Computed values

ordered Hf0.5Zr0.5O2 (I41/a, No. 88) by vdW-DF-cx -> volume 11.1 Å³/atom
NiAg2Cu4 (I4mm, No. 107), (001) in-plane biaxial strain of -1.5% by vdW-DF-C09 -> volume 12.7 Å³/atom
TiAl (R-3m) by DFT (PBE) -> volume 16.8 Å³/atom
delta-molybdenum mononitride (P63mc, No. 186), (0001) in-plane biaxial strain of -2% by DFT (PBE) -> volume 9.8 Å³/atom; vs experiment: unstrained MoN (P63mc): volume 10.01 Å³/atom (diffraction)
cubic Laves phase lanthanum dialuminide by MACE-MPA-0 (machine-learned potential) -> volume 22.4 Å³/atom
Cd3STe2 (Cm, No. 8) by Stillinger-Weber (force field) -> volume 30.7 Å³/atom
Li2TaNbO6 (C2, No. 5), +0.5% axial strain in the [001] direction by SevenNet-l3i5 (machine-learned potential) -> volume 12.7 Å³/atom
NaLaSn2O6 (Amm2) by SevenNet-0 (machine-learned potential) -> volume 13.7 Å³/atom
CuSbOS (R3m), at 8 GPa by SevenNet-0 (machine-learned potential) -> volume 15.9 Å³/atom
SrGeO3 (strontium germanate) (R32, No. 155), at a pressure of 10 GPa by MACE-MPA-0 (machine-learned potential) -> volume 12.4 Å³/atom; vs experiment: SrGeO3 (C2/c) at ambient pressure: volume 15.91 Å³/atom (293 K, diffraction)
SnMoSe4 (P-6m2, No. 187), at a pressure of 6 GPa by rev-vdW-DF2 -> volume 20.6 Å³/atom
HgO (P3221), +0.75% biaxial strain in the (0001) plane by MACE-MPA-0+D3(BJ) (machine-learned potential) -> volume 17.0 Å³/atom; vs experiment: unstrained HgO (Imm2): volume 16.13 Å³/atom (diffraction)
Bi2InSbTe6 (R3m) by PBE+D3(BJ) -> volume 32.0 Å³/atom
Y2GaAlN4 (Imma), Imma order with 62% unlike pairs by DFT (PBEsol) -> volume 11.8 Å³/atom
ordered Sn0.5Ge0.5S2 (P-421m, No. 113) by DFT (r2SCAN) -> volume 21.9 Å³/atom
Fe2Co7Ni (P3m1) by PET-OMat-S (machine-learned potential) -> volume 10.8 Å³/atom
TiTa2Nb3N6 (P3m1, No. 156), (0001) in-plane biaxial strain of +1.6% by DFT (r2SCAN) -> volume 11.0 Å³/atom
ordered Ga0.6Al0.4Sb (R3m, No. 160), +1.5% axial strain in the [1-100] direction by DFT (LDA) -> volume 28.3 Å³/atom
In6PNAs4 (Pmm2), +1.2% biaxial strain in the (001) plane by GFN1-xTB (tight binding) -> volume 25.5 Å³/atom
GeSi2O6 (C222), +2.4% biaxial strain in the (100) plane by DFT (PBEsol) -> volume 15.0 Å³/atom
HfTi2N2O (I4mm, No. 107) by DFT (LDA) -> volume 10.0 Å³/atom
Ta2CrC2 (R-3m), spins alternating (0001) planes by DFT (PBEsol) -> volume 11.6 Å³/atom
B20 RuGe (P213, No. 198), at a pressure of 4 GPa by DFT (LDA) -> volume 13.6 Å³/atom
LiLaHfTiO6 (F-43m, No. 216), at a pressure of 2.5 GPa by PET-MAD-S 1.6 (machine-learned potential) -> volume 12.3 Å³/atom